Calculated properties

| Crystal | Symmetry | System | Functional | Remark | Result | expt. |
|---|---|---|---|---|---|---|
| orthorhombic Al2TaC2 | Immm | at 4.5 GPa | HISS | - | density of states N(E) averaged over approximately EF ± 0.2 eV 0.213 states/eV per atom | - |
| triclinic Hg4Sn4PNAs6 | P1 | - | DFT (PBEsol) | doubtful: the result may have an error that comes from the set-up or the analysis | avg. 1NN shell distance (Hg site) 2.542 angstrom | - |
| cubic Ti3Sn | Pm-3m | +1.2% biaxial strain in the (110) plane | DFT (PBEsol) | - | density of states N(E) averaged over approximately EF ± 0.2 eV 1.475 states/eV per atom; Fermi-surface average of vF 1.870 10⁵ m/s; E_strain 3.780 meV per atom; average in-plane normal stress (+ tensile, − compressive) 2.817 GPa | - |
| rhombohedral Al5N2P2Sb | R3m | - | HSE06 hybrid DFT | doubtful: it includes the strain energy of another functional's geometry | formation enthalpy -0.5 eV atom⁻¹ | - |
| rhombohedral In2Ga3Al2P7 | R3m | - | SCAN+rVV10 | - | calculated min. direct gap 1.401 eV | - |
| Al2OTeCl2 | Pmmn | at 1 GPa | v2-sregTM | - | density of states N(E) averaged over approximately EF ± 0.4 eV 0.131 states/eV per atom | - |
| rhombohedral AgPO3 | R-3 | - | HSE06 hybrid DFT | - | calculated Eg 2.9 eV | - |
| orthorhombic Sr2SnO4 | Fddd | - | DFT (PBEsol) | - | lowest photon energy hν with α ≥ 10 μm⁻¹ 3.576 eV; power reflection coefficient at 589 nm 12.07 %; RI at 589 nm 2.065; imaginary refractive index (589 nm) 0.000; RI at 193 nm 2.059; imaginary refractive index (193 nm) 0.802 | - |
| BaZnGe2O6 | R-3 | on the lattice of SrZnGe2O6 | MACE-MPA-0 (machine-learned potential) | - | bulk modulus 144 GPa | - |
| trigonal Mn6C | P-31m | - | r2SCAN meta-GGA | - | lowest optical phonon frequency at Γ (imaginary shown as negative) 179.4 cm^-1 | - |
| tetragonal Co2PtNi2Al5 | P4/mmm | - | PBEsol+DMFT | - | maximum long-time d-shell magnetic moment in the paramagnetic phase 0.151 Bohr magnetons; maximum short-time (τ = 0) d-shell moment 1.326 Bohr magnetons; m*/m_band 1.226 | - |
| Ba2BiTaO6 | R-3 | - | v2-sregTM | - | median photon energy of the optical transitions 6.566 eV | - |
| monoclinic Y4AsSb2Se | P2/m | - | PET-MAD-S 1.6 (machine-learned potential) | - | lowest optical phonon frequency at Γ (imaginary shown as negative) 66.47 cm^-1 | - |
| BiO2 | C2/c | - | PBEsol+D3 | - | calculated Eg 1.0 eV | band gap 2.0 eV (powder) |
| tetragonal TiTa2Ge2 | P4/mbm | +4.5% shear strain between [001] and [100] | r2SCAN meta-GGA | - | density of states N(E) averaged over approximately EF ± 0.2 eV 0.302 states/eV per atom; E_strain 13.50 meV per atom; tangential stress 5.910 GPa | - |
| orthorhombic Al4CO4 | Cmc21 | -1% uniaxial strain along [100] | HSE06 hybrid DFT | - | longest C–neighbour distance in the first coordination sphere 1.951 angstrom; mean strain normal to the load axis 0.351 % | - |